Computed values

According to DFT-r2SCAN, tetragonal barium cadmium germanide BaCd4Ge2 (P4_2/mnm) has a total magnetic moment per atom of 0.00 μB/atom.
According to DFT-r2SCAN, HfSiO4 (I41/amd) has a r²SCAN fraction of the positive part of CTE(300 K) compensated by modes with γi < 0 of 14 %, an αV/3 at 300 K (r2SCAN, full QHA) of 2.9 ppm/K, a maximum directional CTE α_max (r2SCAN, 300 K) of 4.3 ppm/K, a minimum principal CTE α_min at 300 K (r2SCAN) of 2.1 ppm/K and a thermal expansion coefficient along the axis of lowest expansion at 300 K calculated with r2SCAN of 2.1 ppm/K. In experiments on it, the linear thermal expansion coefficient is 3.6 10⁻⁶/K (298 to 1573 K, XRD).
At the DFT-r2SCAN level, tetragonal Ag2CdSiS4 (I-42m) shows a logarithmic average phonon frequency ω_log at 0.1 holes per atom in r2SCAN of 9.4 meV.
According to DFT-HSE06, trigonal NdHfSbO6 (P312) has a mean atomic volume of 14.0 Å3/atom.